Computed values

With DFT-PBE, we obtain for HfW3Mo2N6 (#12) (at 2 gigapascals) a cell volume per atom of 10.4 Å3/atom.
Calculations on L12 Au3Ag (Pm-3m) with optB88-vdW yield a cell volume per atom of 17.8 Å3/atom.
With DFT-PBEsol, we obtain for Zr2CH (#166) a cell volume per atom of 12.4 Å3/atom.
Calculations on palladium (#63) with EAM (force field) yield a cell volume per atom of 15.2 Å3/atom. Experimentally, Pd (Fm-3m) has a volume of 14.75 Å³/atom (diffraction).
With PET-OMat-S (machine-learned potential), we obtain for PZT 50/50 (#25) a cell volume per atom of 14.3 Å3/atom.
With DFT-PBEsol, we obtain for sodium manganese dioxide (#2) a cell volume per atom of 10.7 Å3/atom. In the lab, NaMnO2 (C2/m) shows a volume of 10.70 Å³/atom (diffraction).
With DFT (LDA), we obtain for quartz (silica) (#152) a cell volume per atom of 11.5 Å3/atom. As measured, it has a volume of 12.56 Å³/atom (298 K, diffraction).
Calculations on MgCdIn4O8 (#216) with SevenNet-l3i5 (machine-learned potential) yield a cell volume per atom of 13.9 Å3/atom.
With SevenNet-l3i5 (machine-learned potential), we obtain for CuGaAl (#69) ((001)-plane biaxial strain: +3%) (remark: doubtful: it relaxed to a cell whose proportions differ from the given one's by over 8%) a cell volume per atom of 15.7 Å3/atom.
With PET-OMAD-S (machine-learned potential), we obtain for cubic tungsten trioxide (-1.5% axial strain in the [110] direction) a cell volume per atom of 13.7 Å3/atom. Experiment gives unstrained WO3 (P21/c) a volume of 13.24 Å³/atom (diffraction).
Calculations on bulk Janus 3R-MoSSe with GFN1-xTB (tight binding) (remark: doubtful: it relaxed to a cell whose proportions differ from the given one's by over 8%) yield a cell volume per atom of 18.6 Å3/atom.
With DFT-PBE, we obtain for copper(I) vanadate (#121) (at 2 gigapascals) a cell volume per atom of 11.7 Å3/atom.
Calculations on Li2CdZnF6 (#146) (+0.8% axial strain in the [11-20] direction) with SevenNet-0 (machine-learned potential) yield a cell volume per atom of 11.9 Å3/atom.
Calculations on Al6SiGe (#187) (+1.5% axial strain in the [1-100] direction) with PET-OMAD-S (machine-learned potential) yield a cell volume per atom of 16.2 Å3/atom.
With DFT-PBE, we obtain for TmFe6Sb6 (Cmcm) a cell volume per atom of 17.8 Å3/atom.
With GFN1-xTB (tight binding), we obtain for SiGe (R3m) a cell volume per atom of 23.1 Å3/atom.
With DFT-PBEsol, we obtain for GeTe (F-43m) a cell volume per atom of 36.2 Å3/atom. In experiments on GeTe (Fm-3m), the volume is 27.16 Å³/atom (diffraction).
Calculations on La4ZrSi2O12 (#148) ((0001)-plane biaxial strain: -0.8%) with DFT-r2SCAN yield a cell volume per atom of 11.7 Å3/atom.
Calculations on Li2BiNbS6 (R-3) with DFT-PBEsol yield a cell volume per atom of 20.5 Å3/atom.
Calculations on Ag2MnSnS4 (I-42m) (+1% biaxial strain in the (001) plane) with MACE-MPA-0 (machine-learned potential) yield a cell volume per atom of 24.0 Å3/atom.
Calculations on FeNi2Hg3 (#227) with DFT-PBE yield a cell volume per atom of 16.5 Å3/atom.
With DFT-PBE, we obtain for MoVAs3 (#12) a cell volume per atom of 17.0 Å3/atom.
Calculations on Hg4SnGeSe8 (#5) with DFT-PBE yield a cell volume per atom of 29.2 Å3/atom.
With DFT (LDA), we obtain for MgZn3O4 (#156) ((0001)-plane biaxial strain: -0.5%) a cell volume per atom of 11.5 Å3/atom.
Calculations on CsCl-type nickel monoaluminide with DFT-r2SCAN yield a cell volume per atom of 11.7 Å3/atom. In experiments on NiAl (Pm-3m), the volume is 11.96 Å³/atom (diffraction).
With DFT-PBEsol, we obtain for YAl7N8 (#156) a cell volume per atom of 11.2 Å3/atom.
With DFT (LDA), we obtain for RuGe (#194) (hexagonal wurtzite as starting point) a cell volume per atom of 17.7 Å3/atom.
With DFT-PBEsol, we obtain for HfNbO4 (#115) a cell volume per atom of 10.5 Å3/atom.
Calculations on boron nitride (#187) ((0001)-plane biaxial strain: -0.8%) with rev-vdW-DF2 yield a cell volume per atom of 8.7 Å3/atom. Experiment gives unstrained BN (F-43m) a volume of 5.91 Å³/atom (diffraction).
Calculations on cubic silver oxide (at 2 gigapascals) with DFT-r2SCAN yield a cell volume per atom of 17.5 Å3/atom. Experimentally, Ag2O (Pn-3m) at ambient pressure has a volume of 17.50 Å³/atom (diffraction).
Calculations on SrCaHf2O6 (#123) with DFT (LDA) yield a cell volume per atom of 13.3 Å3/atom.
With DFT-PBEsol, we obtain for quartz-type aluminum arsenate a cell volume per atom of 13.9 Å3/atom. As measured, it has a volume of 13.63 Å³/atom (293 K, diffraction).